Simulation summary

Task: estimate the r2SCAN+D3(BJ)-ATM result for Zr4CN (space group Cmmm).
Answer: volume 16.5 Å3/atom

Task: estimate the LDA result for Pd3FeCu2 (space group P4/mmm).
Answer: volume 12.8 Å3/atom

Q: What does PET-OMat-S (machine-learned potential) give for Ge5Si (space group P3m1)?
A: The volume is 23.2 Å3/atom.

Q: What does r2SCAN give for IGZO (space group R3m) (under biaxial strain of -3% in the (0001) plane)?
A: The volume is 11.3 Å3/atom.

Task: estimate the WC result for the Ti-Ag compound Ti3Ag5 (space group Amm2).
Answer: volume 16.6 Å3/atom

Task: estimate the HSE06 result for cubic perovskite calcium stannate (space group Pm-3m).
Answer: volume 13.0 Å3/atom
Experiment gives it a volume of 10.97 Å³/atom (diffraction).

Task: estimate the r2SCAN result for the Mg-Ti-Ga compound MgTiGa2 (space group P4/mmm) (-0.8% strain applied along the [001] axis).
Answer: volume 16.1 Å3/atom

Q: What does r2SCAN give for Li2ZnPbO4 (space group I-42m)?
A: The volume is 12.2 Å3/atom.

Task: estimate the HSE06+D3 result for tellurium disulfide (space group R-3m) (+3.6% strain applied along the [11-20] axis).
Answer: volume 25.6 Å3/atom

Task: estimate the r2SCAN result for Ga3AlSeTe3S2 (space group Cm).
Answer: volume 27.7 Å3/atom

Q: What does HSE06 give for the Hf-Rh-Pd-Ag compound HfRhPdAg (space group Pmmm)?
A: The volume is 16.1 Å3/atom.

Task: estimate the r2SCAN result for Tl2HSBr (space group P21/m) (-1% strain applied along the [100] axis).
Answer: volume 27.1 Å3/atom